Calculated properties

When Ta2O5 (tantala) (space group No. 59) is calculated with PBEsol, the mean atomic volume is 14 A^3/atom. In the lab, Ta2O5 (Pmmm) shows a volume of 12.73 Å³/atom (diffraction).
We ran SevenNet-0 (machine-learned potential) on Ni6Si2Y3 (space group No. 229) (+2.4% uniaxial strain along [111]) and found that its mean atomic volume is 16 A^3/atom.
When W2SSe2Te (space group P3m1) (P3m1 order with 10% unlike pairs) is calculated with PET-MAD-S 1.6+D3(BJ) (machine-learned potential), the mean atomic volume is 21 A^3/atom.
When CHfNW (space group No. 156) is calculated with PBEsol, the mean atomic volume is 11 A^3/atom.
When HfO4Sn (space group No. 65) (+2% uniaxial strain along [100]) is calculated with PBE, the mean atomic volume is 13 A^3/atom.
We ran PBE on Pb2HfZrO6 (space group P4/mmm) and found that its mean atomic volume is 14 A^3/atom.
When CaZrSn2Si2 (space group Imm2) is calculated with PET-MAD-S 1.6 (machine-learned potential) (remark: doubtful: it relaxed to a cell whose proportions differ from the given one's by over 8%), the mean atomic volume is 23 A^3/atom.
We ran PW91 on RbKPtI6 (space group F-43m) and found that its mean atomic volume is 42 A^3/atom.
When Cd5SSe7Zn3 (space group No. 160) (-2.4% biaxial strain in the (0001) plane) is calculated with Stillinger-Weber (force field), the mean atomic volume is 25 A^3/atom.
When Ca3FeN3 (space group No. 176) (+1% biaxial strain in the (0001) plane) is calculated with PBEsol, the mean atomic volume is 16 A^3/atom.
When AlCuLa4O8 (space group No. 12) is calculated with SevenNet-0 (machine-learned potential), the mean atomic volume is 14 A^3/atom.
We ran PBE on GaIn2N6Sc2Y (space group No. 5) (at 2 GPa) and found that its mean atomic volume is 12 A^3/atom.
When HfSnTe4 (space group No. 10) is calculated with optB88-vdW, the mean atomic volume is 34 A^3/atom.
When SSeSn2 (space group No. 31) is calculated with LDA, the mean atomic volume is 24 A^3/atom.
When Co2Sn (space group No. 194) (at 6 GPa) is calculated with PBEsol, the mean atomic volume is 13 A^3/atom. As measured, Co2Sn (P63/mmc) at ambient pressure has a volume of 12.62 Å³/atom (diffraction).
When Mo2O12TeW (space group No. 75) is calculated with r2SCAN, the mean atomic volume is 13 A^3/atom.
When CGe3Si4 (space group No. 215) (+3% biaxial strain in the (001) plane) is calculated with r2SCAN, the mean atomic volume is 19 A^3/atom.
We ran MACE-MPA-0+D3(BJ) (machine-learned potential) on Mo3S4Se4W (space group No. 8) (+3% uniaxial strain along [001]) and found that its mean atomic volume is 19 A^3/atom.
When PbRuP2 (space group R3m) (at 8 GPa) is calculated with PBEsol, the mean atomic volume is 20 A^3/atom.
We ran PBE on MgSn3O4 (space group P4/mmm) and found that its mean atomic volume is 18 A^3/atom.
We ran MACE-MPA-0 (machine-learned potential) on BrClInK (space group No. 99) and found that its mean atomic volume is 31 A^3/atom.
We ran PBEsol on LaNbO4 (lanthanum niobate) (space group No. 115) and found that its mean atomic volume is 12 A^3/atom. As measured, LaNbO4 (C2/c) has a volume of 13.95 Å³/atom (diffraction).
When AlAsC2Ti4 (space group No. 187) (+2% uniaxial strain along [1-100]) is calculated with r2SCAN, the mean atomic volume is 14 A^3/atom.
We ran r2SCAN on HfO8Ti2Zr (space group No. 21) and found that its mean atomic volume is 13 A^3/atom.
We ran SevenNet-l3i5 (machine-learned potential) on CoSi2 (cobalt disilicide) (space group No. 191) and found that its mean atomic volume is 11 A^3/atom. In experiments on CoSi2 (Fm-3m), the volume is 12.87 Å³/atom (diffraction).
We ran PET-MAD-S 1.6 (machine-learned potential) on Nb2Ru9Ta (space group No. 123) (-0.8% uniaxial strain along [110]) and found that its mean atomic volume is 15 A^3/atom.
When FPTa (space group No. 156) is calculated with PBE+D3(BJ), the mean atomic volume is 16 A^3/atom.
We ran PET-OMat-S+D3(BJ) (machine-learned potential) on C2GeTi (space group No. 186) and found that its mean atomic volume is 13 A^3/atom.
We ran LDA on TiF2Br2 (space group Cmmm) and found that its mean atomic volume is 23 A^3/atom.
When Cu2Pt (space group No. 164) is calculated with PET-OMAD-S (machine-learned potential), the mean atomic volume is 13 A^3/atom.
We ran PBE on C11b molybdenum digermanide (-1% biaxial strain in the (001) plane) and found that its mean atomic volume is 15 A^3/atom. Experiment gives unstrained MoGe2 (Pnma) a volume of 15.65 Å³/atom (diffraction).
When tetragonal NaNbO3 (space group P4/mbm) is calculated with PBE, the mean atomic volume is 12 A^3/atom. Experiment gives NaNbO3 (Pbcm) a volume of 11.92 Å³/atom (diffraction).